[r2SCAN] Pb5CdSe3Te3 (space group P3m1), -1.5% biaxial strain in the (11-20) plane: V/N = 30.5 Å³/atom
[revTPSS] MgCd2Hg2S5 (space group R3m): calculated band gap = 0.59 eV
[PBEsol] Pb4SnSe3Te2 (space group I4mm), biaxial ε∥ = -1%, (001) plane: strain energy per atom = 2.724 meV/atom, average in-plane stress (tensile positive) = -1.445 GPa
[LDA] MnS2 (space group P63mc), ↑↓↑↓ spin order: net magnetic moment μ = 0.00 Bohr magnetons per atom
[PET-OMat-S (machine-learned potential)] Ge7Si4C3 (space group R3m) (remark: without LO-TO splitting): top zone-centre optical mode = 734 cm^-1
[r2SCAN] TaFe (space group Pm-3m), tetrahedral spin order: DOS near EF (about ±0.4 eV) = 0.846 states/eV per atom, maximum spin magnetic moment on a single atom = 1.554 μB
[MS1] CoAg7 (space group Fm-3m) (remark: not the ground state): E_f = 0.22 eV/atom
[PET-MAD-S 1.6 (machine-learned potential)] Ni3Sn (space group P63/mmc), +1% [11-20] uniaxial strain: V/N = 12.6 Å³/atom; vs experimental value: unstrained Ni3Sn (P63/mmc): volume 12.89 Å³/atom (diffraction)
[r2SCAN] Ca2Co2CuO5 (space group Amm2): maximum first-shell Cu–neighbour separation r_max = 1.943 Å
[PET-OMat-S (machine-learned potential)] YRu4Si6 (space group I-42m): Hill shear modulus = 66.76 GPa, Young's modulus (Voigt–Reuss–Hill average) = 175.7 GPa, elastic stiffness c11 = 237.0 GPa, elastic stiffness c12 = 111.7 GPa, elastic stiffness c13 = 114.6 GPa, elastic stiffness c33 = 281.3 GPa
[CAM-B3LYP] CaSc2O4 (space group Fd-3m): ν_VRH = 0.328, polycrystalline longitudinal sound velocity = 8.082 km/s, shear sound speed (polycrystalline) = 4.091 km/s, Debye characteristic temperature from elastic data = 575.8 K
[r2SCAN] PbB2Te4 (space group I422): V/N = 27.8 Å³/atom
[HSE06] WNi4Al3 (space group I4/mmm), +1% [001] uniaxial strain: DOS near EF (about ±0.2 eV) = 0.350 states/eV per atom
[HSE06] Cu2SrSnSe4 (space group I-42m), at 6 GPa: calculated min. direct gap = 1.052 eV
[r2SCAN] HfZrMo4O16 (space group C2), under biaxial strain of +1% in the (001) plane, other dimensions fixed: strong-absorption onset (α = 10 μm⁻¹) = 3.680 eV, R at 589 nm = 17.08 %, real refractive index (589 nm) = 2.409, k at 589 nm = 0.000, real refractive index (193 nm) = 2.050, k at 193 nm = 1.165
[r2SCAN] Y8Pd (space group P-62m), under biaxial strain of -2.4% in the (0001) plane, other dimensions fixed: calculated band gap = 0.00 eV
[MACE-MPA-0 (machine-learned potential)] CeIr3B (space group Pm-3m), biaxial ε∥ = -0.8%, (001) plane: V/N = 15.4 Å³/atom
[PBEsol] SrTiF6 (space group R-3m): mass density = 4.027 g/cm^3, mean distance to the closest neighbouring atom = 1.963 Å, length of lattice vector a = 7.151 Å, lattice parameter c = 6.968 Å, mean distance d_avg of the 6 nearest atoms from the Ti site = 1.866 Å
[PBEsol] Ti2Ag3 (space group Cmcm): V/N = 16.5 Å³/atom
[PET-OMat-S (machine-learned potential)] MgZn3Se4 (space group P-4m2): elastic stiffness c44 = 31.52 GPa, ν_VRH = 0.303, polycrystalline longitudinal sound velocity = 4.308 km/s, shear sound speed (polycrystalline) = 2.291 km/s, Debye characteristic temperature from elastic data = 262.7 K
[MACE-MPA-0 (machine-learned potential)] Mn2Ir4GaAl (space group P4/mmm): elastic stiffness c44 = 137.3 GPa, ν_VRH = 0.356, polycrystalline longitudinal sound velocity = 4.884 km/s, shear sound speed (polycrystalline) = 2.309 km/s, Debye characteristic temperature from elastic data = 321.3 K
[HSE12s] Ta2W3Mo2 (space group R-3m), under biaxial strain of +2% in the (0001) plane, other dimensions fixed: calculated band gap = 0.00 eV
[r2SCAN] NbMo (space group Cmmm): DOS near EF (about ±0.2 eV) = 0.608 states/eV per atom, mean Fermi speed = 7.701 10⁵ m/s
[r2SCAN] Cu2SiSe3 (space group Cc), biaxial ε∥ = +3%, (100) plane: median optical transition energy = 3.401 eV, strain energy per atom = 15.82 meV/atom, average in-plane stress (tensile positive) = 3.984 GPa